## ordered Hg0.25Zn0.75Te (P3m1)
GGA-PBEsol results
volume: 30 Å³ per atom

## ordered Hf0.4Zr0.6C (R-3m), +1% isotropic strain within the (10-10) plane
GGA-PBE results
volume: 13 Å³ per atom

## WSSe (Cm)
PET-MAD-S 1.6+D3(BJ) (machine-learned potential) results
volume: 19 Å³ per atom

## PbZrO2Se (P4/mmm)
GGA-PBE results
volume: 19 Å³ per atom

## Ni-Au-Al compound Ni2Au3Al3 (P4mm)
GGA-PBEsol results
volume: 14 Å³ per atom

## wurtzite AlN (P63mc), +1% biaxial strain in the (0001) plane
MEAM (force field) results
volume: 11 Å³ per atom
experiment: unstrained AlN (P63mc): volume = 10.43 Å³/atom (diffraction)

## Cs2ZnSeSO6 (R3m)
PBE+D3(BJ) results
volume: 18 Å³ per atom

## Ca-Fe-Mo-Bi compound Ca2FeMoBi4 (P-4m2), at 1.5 gigapascals
GGA-PBE results
volume: 26 Å³ per atom

## GeScInSe4 (I-4m2)
GGA-PBEsol results
volume: 24 Å³ per atom

## YScGaN3 (yttrium scandium gallium nitride) (Cm), -2% isotropic strain within the (001) plane
GGA-PBEsol results
volume: 12 Å³ per atom

## CuAgCl2 (P-4m2), at 4 GPa
PBE+D4 results
volume: 20 Å³ per atom

## PbSrTi2O6 (P4mm)
GGA-PBEsol results
volume: 12 Å³ per atom

## Ni3TeO6 (R3), -2% isotropic strain within the (0001) plane
r²SCAN results
volume: 10 Å³ per atom
experiment: unstrained Ni3TeO6 (R3): volume = 10.34 Å³/atom (diffraction)

## ordered Sn0.375Ge0.625 (P3m1)
vdW-DF-cx results
volume: 28 Å³ per atom

## Ga2AlP2As (P3m1), at 6 gigapascals
GGA-PBEsol results
volume: 20 Å³ per atom

## Al3GaN4 (Pm-3m), +2.25% biaxial strain in the (001) plane
GGA-PBEsol results
volume: 9 Å³ per atom

## ZnSbS (Pnma)
r²SCAN results
volume: 26 Å³ per atom

## HfSnO4 (hafnium tin oxide) (R-3m)
r²SCAN results
volume: 11 Å³ per atom

## LiIn (R-3m)
DFT-LDA results
volume: 20 Å³ per atom
experiment: LiIn (Fd-3m): volume = 19.53 Å³/atom (diffraction)

## CdHgZnTe3 (cadmium mercury zinc telluride) (Imm2)
r²SCAN results
volume: 33 Å³ per atom

## ordered Ge0.5Si2.5N4 (Pm)
GGA-PBE results
volume: 11 Å³ per atom

## 4H-Ge (P63/mmc), +1% biaxial strain in the (0001) plane
GGA-PBE results
volume: 24 Å³ per atom
experiment: unstrained Ge (Fd-3m): volume = 22.63 Å³/atom (298 K, diffraction)

## BaSrBi6 (P4/mmm), -2% uniaxial strain along [100]
PET-OMAD-S (machine-learned potential) results
volume: 32 Å³ per atom

## Hf2ZrWC4 (C2/m)
SevenNet-l3i5 (machine-learned potential) results
volume: 12 Å³ per atom

## ordered In0.5Ga0.5N (P4/mmm)
MACE-MPA-0 (machine-learned potential) results
volume: 12 Å³ per atom

## wurtzite ZnS (P63mc)
GGA-PBEsol results
volume: 19 Å³ per atom
experiment: volume = 19.81 Å³/atom (diffraction)

## ordered Ta0.75Nb0.25Ru (I4/mmm)
SevenNet-l3i5 (machine-learned potential) results
volume: 16 Å³ per atom

## B1 LaS, at 3 gigapascals
PET-OMat-S (machine-learned potential) results
volume: 24 Å³ per atom
experiment: LaS (Fm-3m) at ambient pressure: volume = 24.24 Å³/atom (diffraction)

## diamond cubic Si (Fd-3m)
GGA-PBEsol results
volume: 20 Å³ per atom
experiment: volume = 20.02 Å³/atom (298 K, diffraction)

## HfTi3AlN3 (hafnium titanium aluminum nitride) (P-6m2), -1% [11-20] uniaxial strain
PET-OMat-S (machine-learned potential) results
volume: 12 Å³ per atom

## Cr3Si-type V3Ge
GGA-PBEsol results
volume: 13 Å³ per atom
experiment: volume = 13.55 Å³/atom (diffraction)

## CaLaTi2O6 (calcium lanthanum titanium oxide) (Fm-3m), at 6 gigapascals
GGA-PBE results
volume: 12 Å³ per atom